Computed values

At the r²SCAN level, Y3NS2 (#71) shows a calculated electronic band gap of 0.0 eV.
According to HSE, K3La(BO3)2 (#58) has a calculated electronic band gap of 4.7 eV.
At the HSE level, Mg3SnTe4 (magnesium tin telluride) (#13) shows a calculated electronic band gap of 0.8 eV.
At the HSE level, Li3AsO4 (Pmn21) shows a calculated electronic band gap of 6.5 eV.
At the r²SCAN+rVV10 level, K2AgRuBr6 (potassium silver ruthenium bromide) (#166) shows a calculated electronic band gap of 0.5 eV.
At the HSE level, BaPa2Se5 (barium protactinium selenide) (#140) shows a calculated electronic band gap of 0.6 eV.
According to HSE, Ag2Te (silver telluride) (#164) has a calculated electronic band gap of 0.5 eV. When Ag2Te (P21/c) is measured, the band gap is 0.01 eV.
According to HSE, HgAu2F8 (mercury gold fluoride) (#124) has a calculated electronic band gap of 3.6 eV.
According to r²SCAN, CaAg2(CO3)2 (#148) has a calculated electronic band gap of 2.0 eV.
At the r²SCAN level, Na2Cr2SnSe6 (sodium chromium tin selenide) (#12) shows a calculated electronic band gap of 1.3 eV.
According to HSE, BaCeSe4 (C2/m) has a calculated electronic band gap of 0.0 eV.
According to HSE, MgTcBr6 (magnesium technetium bromide) (#162) has a calculated electronic band gap of 2.4 eV.
At the HSE level, Cu2Mn3O8 (copper manganese oxide) (#12) shows a calculated electronic band gap of 2.9 eV.
At the GW (G0W0@r²SCAN) level, Y2MgSe4 spinel shows a calculated electronic band gap of 3.0 eV.
According to HSE, YBiRuO6 (P-31c) has a calculated electronic band gap of 0.0 eV.
At the r²SCAN+rVV10 level, Rb3La2NpSe6 (rubidium lanthanum neptunium selenide) (#12) shows a calculated electronic band gap of 1.3 eV.
At the HSE level, C15H13N3O5 (P-1) shows a calculated electronic band gap of 2.7 eV.
According to HSE, BaLa2Ti3O10 (barium lanthanum titanium oxide) (#63) has a calculated electronic band gap of 3.6 eV. When BaLa2Ti3O10 (C222) is measured, the band gap is 3.33 eV (powder, diffuse reflectance).
According to HSE, Ta2Se (tantalum selenide) (#12) has a calculated electronic band gap of 0.0 eV. Experiment gives Ta2Se (P4/nmm) a band gap of 0 eV (a metal, no gap).
According to r²SCAN, Ca5Al3 (I4/mcm) has a calculated electronic band gap of 0.0 eV.
According to r²SCAN+rVV10, NaAg2TaS4 (I-42m) has a calculated electronic band gap of 1.5 eV.
At the HSE level, Pb2PuI6 (lead plutonium iodide) (#12) shows a calculated electronic band gap of 0.8 eV.
According to HSE, TlBa2SbO6 (#225) has a calculated electronic band gap of 1.1 eV.
According to HSE, Sc2Ti4N3S3 (#15) has a calculated electronic band gap of 0.0 eV.
At the r²SCAN level, the La-Rh-Sn compound La2RhSn8 (#123) shows a calculated electronic band gap of 0.0 eV.
According to HSE, Na2LiBiCl6 (sodium lithium bismuth chloride) (#146) has a calculated electronic band gap of 5.0 eV.
At the HSE level, C5H5ClN2 (#14) shows a calculated electronic band gap of 3.9 eV.
At the r²SCAN level, the Y-Rh-Au-Ga compound Y2RhAuGa4 (#38) shows a calculated electronic band gap of 0.0 eV.
According to HSE, PbCoBr4 (Cmcm) has a calculated electronic band gap of 3.3 eV.
At the r²SCAN+rVV10 level, KCaBeCl5 (potassium calcium beryllium chloride) (#15) shows a calculated electronic band gap of 6.3 eV.
According to HSE, Ra4Te3Se (Cmmm) has a calculated electronic band gap of 2.6 eV.
At the HSE level, TlScSnF6 (P3) shows a calculated electronic band gap of 5.6 eV.